{"formula": "NiNdO3", "sg": "#62", "experiment": "volume 11.04 Å³/atom (diffraction)", "xc": "r2SCAN", "average volume per atom [Å^3/atom]": 11.0}
{"formula": "HoMn2Al2C", "sg": "P4/mmm", "xc": "r2SCAN", "average volume per atom [Å^3/atom]": 14.2}
{"formula": "Nb2CS MAX phase", "xc": "r2SCAN", "average volume per atom [Å^3/atom]": 13.8}
{"formula": "ordered MgTe0.5Se0.5", "sg": "#160", "xc": "r²SCAN+rVV10", "average volume per atom [Å^3/atom]": 29.6}
{"formula": "GaCo6Mn5", "sg": "#65", "xc": "r2SCAN", "average volume per atom [Å^3/atom]": 11.4}
{"formula": "AlZn2AgSe4", "sg": "#121", "xc": "r2SCAN", "average volume per atom [Å^3/atom]": 23.7}
{"formula": "orthorhombic VCaO3", "xc": "HSE06", "average volume per atom [Å^3/atom]": 10.7}
{"formula": "V4InTe8", "sg": "#12", "xc": "r²SCAN+rVV10", "average volume per atom [Å^3/atom]": 27.0}
{"formula": "V2B", "sg": "I4/mcm", "xc": "r2SCAN", "average volume per atom [Å^3/atom]": 10.4}
{"formula": "Zn2PN3", "sg": "Cmc21", "xc": "r²SCAN+rVV10", "average volume per atom [Å^3/atom]": 10.4}
{"formula": "olivine-type SnCa2S4", "xc": "r²SCAN+rVV10", "average volume per atom [Å^3/atom]": 26.4}
{"formula": "double perovskite WMgBa2O6", "experiment": "volume 13.32 Å³/atom (diffraction)", "xc": "r2SCAN", "average volume per atom [Å^3/atom]": 13.3}